Hf$_2$TaSe$_4$Te$_2$ [P3m1]
functional: HSE06+D3(BJ)
remark: without LO-TO splitting
highest-frequency Γ mode without LO–TO splitting: 249 cm⁻¹

BaInAu$_2$Zn [I-4m2]
functional: DFT-PBEsol
remark: without LO-TO splitting
highest-frequency Γ mode without LO–TO splitting: 143 cm⁻¹

RbKNb2O6 [R3m]
functional: r2SCAN+D3(BJ)-ATM
remark: without LO-TO splitting
highest-frequency Γ mode without LO–TO splitting: 888 cm⁻¹

MgGa$_3$ [Pm-3m]
functional: PET-OMAD-S (machine-learned potential)
remark: without LO-TO splitting
highest-frequency Γ mode without LO–TO splitting: 219 cm⁻¹

MgPt2In [P4/mmm]
functional: DFT (r2SCAN)
remark: without LO-TO splitting
highest-frequency Γ mode without LO–TO splitting: 320 cm⁻¹

BaNi$_2$P$_2$ [I4/mmm], 1.5 GPa
functional: hybrid DFT (HSE06)
remark: doubtful: it relaxed to a cell whose proportions differ from the given one's by over 8%; without LO-TO splitting
highest-frequency Γ mode without LO–TO splitting: 343 cm⁻¹

CdScAsS [R3m]
functional: AM05
remark: without LO-TO splitting
highest-frequency Γ mode without LO–TO splitting: 332 cm⁻¹

Na2TlPSe4 [I-42m, no. 121], at 6 GPa
functional: DFT (LDA)
remark: without LO-TO splitting
highest-frequency Γ mode without LO–TO splitting: 429 cm⁻¹

Cu2InAlS4 [I-42m], -4.5% uniaxial strain along [001]
functional: HISS
remark: without LO-TO splitting
highest-frequency Γ mode without LO–TO splitting: 461 cm⁻¹

orthorhombic FeS$_2$
functional: DFT (r2SCAN)
remark: without LO-TO splitting
highest-frequency Γ mode without LO–TO splitting: 457 cm⁻¹
experiment: highest zone-centre phonon = 455 cm⁻¹ (Raman scattering)

GaAl$_3$BAs$_5$ [R3m], under biaxial strain of -1.5% in the (0001) plane
functional: PET-OMat-S (machine-learned potential)
remark: without LO-TO splitting
highest-frequency Γ mode without LO–TO splitting: 625 cm⁻¹

Al$_4$BAs$_3$Sb$_2$ [Cm]
functional: DFT (r2SCAN)
remark: without LO-TO splitting
highest-frequency Γ mode without LO–TO splitting: 566 cm⁻¹

CaIrPtSi2 [I-4m2]
functional: HSE12
remark: without LO-TO splitting
highest-frequency Γ mode without LO–TO splitting: 496 cm⁻¹

SrZrSi$_2$O$_7$ [C2], +2% (001) biaxial strain, out-of-plane dimension fixed
functional: DFT (r2SCAN)
remark: without LO-TO splitting
highest-frequency Γ mode without LO–TO splitting: 946 cm⁻¹

NaCuC$_2$ [P4/mmm], uniaxial strain ∥ [100]: +0.5%
functional: DFT (r2SCAN)
remark: without LO-TO splitting
highest-frequency Γ mode without LO–TO splitting: 2000 cm⁻¹

MnCo$_2$Ga$_3$ [P4/mmm], under biaxial strain of -3.6% in the (110) plane
functional: DFT-PBEsol
remark: without LO-TO splitting
highest-frequency Γ mode without LO–TO splitting: 298 cm⁻¹

MgZn$_3$Se$_3$Te [Amm2], under biaxial strain of +1.5% in the (001) plane
functional: DFT (r2SCAN)
remark: without LO-TO splitting
highest-frequency Γ mode without LO–TO splitting: 277 cm⁻¹

Ni$_4$MgSb [C2/m], fixed Ni$_4$ZnSb cell
functional: DFT-PBEsol
remark: without LO-TO splitting
highest-frequency Γ mode without LO–TO splitting: 401 cm⁻¹

zinc-blende InSb [F-43m], +3.6% uniaxial strain along [110]
functional: GAM
remark: without LO-TO splitting
highest-frequency Γ mode without LO–TO splitting: 153 cm⁻¹
experiment: unstrained InSb (zinc blende, F-43m): highest zone-centre phonon = 180 cm⁻¹ (Raman spectroscopy)

ZrAl$_2$ [P6/mmm]
functional: vdW-DF3-opt2
remark: without LO-TO splitting
highest-frequency Γ mode without LO–TO splitting: 405 cm⁻¹

LiAlSiSe$_4$ [I-4]
functional: DFT-PBEsol
remark: without LO-TO splitting
highest-frequency Γ mode without LO–TO splitting: 414 cm⁻¹

Ba$_2$CN$_2$BrI [Cm]
functional: DFT-PBEsol
remark: without LO-TO splitting
highest-frequency Γ mode without LO–TO splitting: 1982 cm⁻¹

SrCdZnSi$_2$ [I-4m2]
functional: SevenNet-l3i5 (machine-learned potential)
remark: without LO-TO splitting
highest-frequency Γ mode without LO–TO splitting: 393 cm⁻¹

Hg$_7$S$_2$Se$_2$Te$_3$ [C2/m]
functional: MACE-MPA-0 (machine-learned potential)
remark: without LO-TO splitting
highest-frequency Γ mode without LO–TO splitting: 170 cm⁻¹